Simulation summary

Within GGA-PBEsol, YAP (yttrium orthoaluminate) is found to have a lattice constant a of 5.328 Å, a lattice parameter b of 7.364 Å and a c lattice constant of 5.163 Å. In the lab, it shows a = 3.68 Å (perovskite, cubic or pseudocubic cell, on the paper's own axes).

orpiment (arsenic trisulfide) (P21/c) was studied in optB88-vdW, where its lattice constant a equals 4.229 Å, its lattice parameter b equals 9.655 Å, its c lattice constant equals 12.352 Å and its β equals 109.59 deg. In experiments on As2S3 (P21/c), a = 4.22, b = 9.57, c = 11.46 Å (monoclinic layered orpiment, powder XRD, on the paper's own axes).

OsO4 (C2/c) was studied in optB88-vdW, where its lattice constant a equals 9.332 Å, its lattice parameter b equals 4.439 Å, its c lattice constant equals 8.508 Å and its β equals 116.58 deg.

xenotime terbium phosphate was studied in r²SCANh, where its lattice constant a equals 6.912 Å and its c lattice constant equals 6.033 Å. When it is measured, a = 6.942, c = 6.064 Å (diffraction).

Within vdW-DF3-opt2, sodium hexafluoroaluminate (P21/c) is found to have a lattice constant a of 5.391 Å, a lattice parameter b of 5.616 Å, a c lattice constant of 9.424 Å and a β of 124.57 deg. As measured, it has a = 5.414 Å (monoclinic alpha phase, 295 K, P21/n setting, diffraction, on the paper's own axes).

Cu2Sb-type dimanganese antimonide was studied in GGA-PBE, where its lattice constant a equals 3.931 Å and its c lattice constant equals 6.430 Å. In experiments on it, a = 4.08, c = 6.56 Å (Cu2Sb type).

chromium gallium carbide (P63/mmc) was studied in rev-vdW-DF2, where its lattice constant a equals 2.864 Å and its c lattice constant equals 12.425 Å. When it is measured, a = 2.88, c = 12.61 Å (MAX phase).

portlandite calcium hydroxide was studied in revPBE+D3, where its lattice constant a equals 3.602 Å and its c lattice constant equals 4.726 Å. As measured, Ca(OH)2 (P-3m1) has a = 3.6, c = 4.9 Å (CdI2 type).

pyrochlore ytterbium titanate was studied in GGA-PBE, where its lattice constant a equals 10.118 Å. In experiments on it, a = 10.091 Å (diffraction).

Within r²SCAN0, monoclinic lithium metaborate is found to have a lattice constant a of 5.791 Å, a lattice parameter b of 4.329 Å, a c lattice constant of 6.381 Å and a β of 115.13 deg. Measurements on it find a = 5.853, b = 4.346 Å (monoclinic, infinite BO2 chains, single crystal, P2_1/c setting, single-crystal XRD, on the paper's own axes).

Ba2In2Se5 (Pbca) was studied in r²SCAN+D3, where its lattice constant a equals 12.263 Å, its lattice parameter b equals 13.699 Å and its c lattice constant equals 13.205 Å. As measured, it has a = 12.225, b = 13.657, c = 13.182 Å (diffraction, on the paper's own axes).

Na6Si3OS8 (P21/c) was studied in optB86b-vdW, where its lattice constant a equals 6.776 Å, its lattice parameter b equals 14.333 Å, its c lattice constant equals 17.389 Å and its β equals 112.54 deg.

RDP (rubidium dihydrogen phosphate) (I-42d) was studied in revPBE, where its lattice constant a equals 7.872 Å and its c lattice constant equals 7.542 Å. In the lab, it shows a = 7.607, c = 7.299 Å (neutron diffraction).

Na2Be4(B2O5)(BO3)2 (P1) was studied in PBE0, where its lattice constant a equals 8.821 Å, its lattice parameter b equals 12.799 Å, its c lattice constant equals 15.223 Å, its lattice angle α equals 89.98 deg, its β equals 89.97 deg and its γ equals 69.77 deg.

Within optB86b-vdW, filled skutterudite CeFe4P12 is found to have a lattice constant a of 7.769 Å. Experimentally, it has a = 7.791 Å (single crystal, 300 K, synchrotron X-ray azimuthal scan).

K3Ta2AsS11 (Cc) was studied in optB88-vdW, where its lattice constant a equals 14.397 Å, its lattice parameter b equals 12.441 Å, its c lattice constant equals 9.519 Å and its β equals 100.34 deg.